Relaxed structures from a DFT study of InAs (F-43m) with Mn on 3.12% of the In sites (5.6×10²⁰ cm⁻³); periodic array of neutral dopants, at the undoped r2SCAN+rVV10 lattice

They can include metastable forms, forms that only their symmetry keeps from distorting, and reference structures, such as a clean host or a free molecule. Many lattices were held, and may come from another functional.

A doped cell (32 As, 31 In and 1 Mn atoms, net moment 4.1 μB), relaxed in r2SCAN on the undoped crystal's lattice:
64
Lattice="12.1647 0 0 0 12.1647 0 0 0 12.1647" pbc="T T T"
Mn 0.001 -0.001 0.003
In 6.084 0.001 0.002
In 3.013 3.016 0.018
In 0 6.083 -0.001
In 6.083 6.081 0.004
In 9.152 9.155 0.016
As 1.452 1.455 1.452
As 7.616 1.515 1.521
As 4.553 4.553 1.519
As 10.65 4.551 1.518
As 1.52 7.612 1.515
As 7.612 7.613 1.514
As 4.551 10.645 1.515
As 10.711 10.712 1.454
In 3.013 0.019 3.009
In 0.021 3.013 3.015
In 6.085 3.035 3.036
In 3.035 6.083 3.039
In 9.128 6.081 3.033
In 6.08 9.128 3.035
In 12.146 9.15 3.01
In 9.151 12.142 3.02
As 1.515 10.649 4.547
As 4.551 1.516 4.552
As 10.648 1.518 4.555
As 1.516 4.553 4.558
As 7.604 4.562 4.56
As 4.56 7.604 4.561
As 10.647 7.611 4.551
As 7.607 10.645 4.558
In 0.002 0.001 6.084
In 3.036 3.034 6.086
In 9.127 3.039 6.08
In 6.084 6.084 6.083
In 12.16 6.081 6.081
In 3.034 9.13 6.076
In 9.13 9.128 6.085
In 6.077 12.163 6.081
As 1.519 1.517 7.618
As 7.604 1.52 7.604
As 4.561 4.561 7.603
As 10.645 4.555 7.613
As 1.515 7.61 7.604
As 7.607 7.604 7.606
As 4.552 10.645 7.61
As 10.647 10.65 7.613
In 9.149 0.027 9.146
In 6.08 3.038 9.13
In 3.036 6.082 9.124
In 9.127 6.084 9.135
In 6.085 9.129 9.128
In 0.023 9.153 9.147
In 12.144 3.015 9.151
In 3.015 12.143 9.154
As 4.553 1.518 10.649
As 1.518 4.554 10.645
As 4.559 7.605 10.646
As 10.65 7.616 10.646
As 7.614 10.652 10.644
As 10.713 1.451 10.712
As 7.61 4.552 10.653
As 1.452 10.711 10.714
In 9.154 3.011 12.147
In 3.017 9.148 12.14

A doped cell at another concentration (In15MnAs16), relaxed in r2SCAN on the undoped crystal's lattice:
{"group": "I-43m", "cell": {"a": 12.165}, "sites": [["As", "8c", 0.1114, 0.1114, 0.1114], ["As", "24g", 0.124, 0.3732, 0.3732], ["In", "6b", 0, 0, 0.5], ["In", "24g", 0.0004, 0.2459, 0.7541], ["Mn", "2a", 0, 0, 0]]}

A doped cell at another concentration (16 As, 15 In and 1 Mn atoms, net moment 4.5 μB), relaxed in r2SCAN on the undoped crystal's lattice:
32
Lattice="-6.0823 6.0823 6.0823 6.0823 -6.0823 6.0823 6.0823 6.0823 -6.0823" pbc="T T T"
As 4.637 4.637 -4.627
In 6.06 3.071 -3.058
In 3.068 6.064 -3.061
As 4.558 1.53 -1.518
As 1.528 4.562 -1.52
In 6.083 0.001 0.003
In 3.02 3.024 0.03
In 0.004 6.088 0.004
As 4.558 -1.519 1.532
As 1.455 1.455 1.456
As 7.612 1.524 1.525
As -1.519 4.56 1.528
As 4.559 4.565 1.533
As 1.526 7.614 1.531
In 3.02 0.031 3.025
In 0.027 3.022 3.022
In 6.061 -3.06 3.071
In 6.108 3.063 3.062
In -3.058 6.064 3.066
In 3.067 6.115 3.072
As 4.639 -4.631 4.639
As 1.53 -1.521 4.562
As -1.518 1.527 4.56
As 4.56 1.533 4.565
As -4.616 4.62 4.621
As 1.53 4.562 4.562
In 3.071 -3.063 6.063
In 0.004 0.002 6.087
In -3.057 3.065 6.065
In 3.066 3.071 6.114
Mn -6.059 6.071 6.079
As 1.526 1.529 7.614
